First-principles data

formula; symmetry; case; experiment; method; remark; result
rock-salt TaC; Fm-3m; -1.5% uniaxial strain along [001]; -; GGA-PBEsol; -; "density of states within about 0.2 eV of the Fermi level 0.310 states/eV per atom; mean Fermi velocity 9.653 10⁵ m/s; energy relative to the unstrained cell 6.580 meV/atom; uniaxial stress, positive in tension -12.90 GPa"
tetragonal PdSe; P4_2/m, no. 84; ε_[110] = -2.4%, uniaxial; unstrained PdSe (P42/mbc): volume = 19.50 Å³/atom (153 K, diffraction); GGA-PBEsol; -; volume 19 Å³/atom
orthorhombic TaCrH; Amm2, no. 38; -; -; MACE-MPA-0 (machine-learned potential); -; "shear modulus (Hill average) 81.45 GPa; Young's modulus (Hill average) 215.3 GPa; Poisson's ratio (Hill average) 0.321; longitudinal speed of sound in a polycrystal 5.030 km/s; transverse speed of sound in a polycrystal 2.580 km/s; elastic Debye temperature 391.9 K"
PdAu; R-3m; +3.6% biaxial strain in the (10-10) plane; -; GGA-PBEsol; -; volume 16 Å³/atom
monoclinic HfNbRu2O8; C2/m, no. 12; -; -; GGA-PBE; -; "density of states within about 0.4 eV of the Fermi level 0.578 states/eV per atom; spin polarisation near the Fermi level -36.50 %; largest spin moment on one atom 0.693 μB"
monoclinic PtCo7Ge7Si; Cm, no. 8; biaxially strained by -2% in the (010) plane; -; r²SCAN+rVV10; -; "energy relative to the unstrained cell 7.301 meV/atom; mean in-plane stress, positive in tension -3.996 GPa"
ZrSnS3Te; P3m1; -1% biaxial strain in the (0001) plane; -; LDA; -; volume 23 Å³/atom
tetragonal Ni3Ag3Sn2; P-4m2, no. 115; -; -; PBE+SOC; -; density of states within about 0.2 eV of the Fermi level 0.541 states/eV per atom
orthorhombic PAsO4; Pnma, no. 62; biaxially strained by -2.4% in the (001) plane; -; PBE+D3(BJ); -; electron effective mass 1.13 m_e
orthorhombic ordered CdS0.25Te0.75; Pmm2, no. 25; -; -; PBE0; -; theoretical band gap 2.1 eV
cubic PbTiO3; -; -; PbTiO3 (P4mm): formation enthalpy = -1194 kJ/mol (298 K, Kubaschewski's thermochemical tables); GGA-PBE; -; formation energy -2.3 eV/atom
monoclinic CrTaTe4; P2/m, no. 10; non-spin-polarized; -; vdW-DF-cx; doubtful: it includes the strain energy of another functional's geometry; energy relative to the ferromagnetic start 580.1 meV per Cr atom